KAuO2 in Cmcm (-0.75% biaxial strain in the (001) plane) was studied in optB88-vdW, where its energy difference ΔE with respect to the unstrained lattice equals 0.481 meV atom⁻¹ and its average in-plane normal stress (+ tensile, − compressive) equals -0.537 GPa.
Within HSE06+D3, SiSSe in Ima2 ((010)-plane biaxial strain: -1%) is found to have a calculated Eg of 3.43 eV.
Hf4Ir4BiSb3 in P-43m was studied in r²SCAN+rVV10, where its formation energy per atom equals -0.97 eV/atom.
Within GFN1-xTB (tight binding), In2Al2NP3 in Amm2 (-4.5% biaxial strain in the (001) plane, other dimensions held) is found to have a softest optical mode frequency at q = 0 (negative if unstable) of -58.31 cm^-1.
Within MACE-MPA-0+D3(BJ) (machine-learned potential), Ge2AsPSe2 in P-1 is found to have a mean atomic volume of 23.5 A^3/atom.
Mg3NSb in Pm-3m was studied in SevenNet-0 (machine-learned potential), where its mean atomic volume equals 16.8 A^3/atom.
Within r²SCAN, Mg2AlSi in Amm2 (in the Mg2GaSi lattice) is found to have a λep of 0.323 and an electronic mean free path at T = 300 K of 17.47 nm.
CdZn3S2Te2 in Pm was studied in LDA, where its mean atomic volume equals 23.8 A^3/atom.
Zn2Cd4SeTe5 in P3m1 (+1.5% biaxial strain in the (0001) plane) was studied in r²SCAN, where its calculated Eg equals 0.97 eV.
Within PBEsol, K2Li2SSe in P4mm (remark: doubtful) is found to have a hole effective mass (harmonic mean over directions) of 1.024 m0.
Within rev-vdW-DF2, 1T-PdSe2 is found to have a softest optical mode frequency at q = 0 (negative if unstable) of 111.7 cm^-1.
Within PBEsol, hcp Al in P6_3/mmc (uniaxially strained by +1.6% along [0001]) is found to have a mean atomic volume of 16.4 A^3/atom. As measured, unstrained Al (Fm-3m) has a volume of 16.60 Å³/atom (diffraction).
Zr3Ta3SiAs2 in P-62m was studied in LDA, where its calculated Eg equals 0.00 eV.
Within rVV10, Ca3Sb2S4Te2 in R-3m ((0001)-plane biaxial strain: -0.75%) is found to have a mean atomic volume of 26.7 A^3/atom.
Hf3Co6Al2In in Immm was studied in PBEsol+SOC, where its calculated Eg equals 0.00 eV.
NaAgMgSnS4 in I-4 was studied in DD-r²SCANH+SOC, where its calculated Eg^dir equals 2.995 eV.
Within AM05, RhPtZnCd in Pmmm (remark: doubtful: it includes the strain energy of another functional's geometry) is found to have a formation energy per atom of -0.30 eV/atom.
Within AM05, Zn5S2Se2Te in R3m is found to have a hole effective mass (harmonic mean over directions) of 0.262 m0.
Within GFN1-xTB (tight binding), B2NP in Pmc2_1 ((001)-plane biaxial strain: +1.2%) is found to have an energy difference ΔE with respect to the unstrained lattice of 4.646 meV atom⁻¹ and an average in-plane normal stress (+ tensile, − compressive) of 6.879 GPa.
Li2CaZnSb2 in P-4m2 was studied in PET-OMat-S (machine-learned potential), where its polycrystalline shear modulus in the Voigt-Reuss-Hill approximation equals 15.69 GPa, its E_VRH equals 40.84 GPa, its C11 equals 58.81 GPa, its C12 equals 21.42 GPa, its C13 equals 21.79 GPa and its C33 equals 60.83 GPa.
Ga4AlP2Bi3 in R3m was studied in PBEsol, where its mean atomic volume equals 26.8 A^3/atom.
Ta2Nb2CN in P3m1 ((11-20)-plane biaxial strain: -2%) was studied in r²SCAN (remark: without LO-TO splitting), where its ω_max(Γ) equals 684 cm^-1.
Within PET-OMAD-S (machine-learned potential), Ag2CdSiSTe3 in Cm is found to have a compression modulus of 46 GPa.
Within r²SCAN+rVV10, Ni4MnGe3 in Im-3m (remark: not the ground state) is found to have a calculated Eg of 0.00 eV.